Li1 Na5 S6 (Amm2, no. 38)
functional: PBE
remark: doubtful: it includes the strain energy of another functional's geometry
formation energy per atom: -0.8 eV/atom

Al1 As5 Ga2 In2 (Cm, no. 8), uniaxial strain ε = +1.5% along [001]
functional: MACE-MPA-0 (machine-learned potential)
volume: 26 A^3/atom

Al4 As1 P2 Sb1 (Amm2, no. 38)
functional: PBEsol+D3(BJ)
direction-averaged hole mass mh (harmonic mean): 0.263 m0

dicalcium nitride (R3̄m, no. 166)
functional: PBE+D3(BJ)
lattice parameter a: 3.571 Å
lattice constant c: 18.76 Å
mass per unit volume: 2.264 g/cc
average nearest-neighbour interatomic distance: 2.413 Å
observed: a = 3.638 Å (anti-CdCl2 type)

FeCo2Ni (P4/mmm)
functional: PBEsol
mean density of states in a window of roughly ±0.2 eV centred on EF: 0.968 states/eV per atom
⟨vF⟩: 3.041 10⁵ m/s
spin polarisation in the vicinity of the Fermi level: -40.43 %
largest on-site spin moment: 2.531 Bohr magnetons

tetradymite-type Sb₂SeTe₂ (R3̄m, no. 166)
functional: SevenNet-0+D3(BJ) (machine-learned potential)
volume: 30 A^3/atom
observed: volume 30.32 Å³/atom (302 K, diffraction)

rutile PtO2 (P42/mnm)
functional: PBEsol
remark: doubtful
volume: 11 A^3/atom

Be2 Ge1 O6 Ti1 (R3, no. 146)
functional: PBE
lowest ω_opt(Γ) (< 0 if imaginary): 107.2 1/cm
average electronic part of the relative permittivity: 4.300

Ga3 Hf3 Ti2 (P6₃/mcm, no. 193), (0001) in-plane biaxial strain of +0.8%
functional: PBEsol
volume: 18 A^3/atom

Ge4 Mn1 Se2 Te3 (I4mm, no. 107), uniaxial strain ε = +2% along [001]
functional: PBE
lattice parameter a: 4.123 Å
lattice constant c: 30.02 Å
mass per unit volume: 5.767 g/cc
average nearest-neighbour interatomic distance: 2.778 Å
d_min(Ge–first shell): 2.607 Å
d_max from Ge to its first coordination shell: 3.475 Å

Cd1 O6 Si2 Zn1 (R3, no. 146)
functional: PBE
volume: 11 A^3/atom

Bi1 In1 N4 Sc2 (P4/mmm, no. 123)
functional: WC
remark: doubtful: it includes the strain energy of another functional's geometry
formation energy per atom: -0.7 eV/atom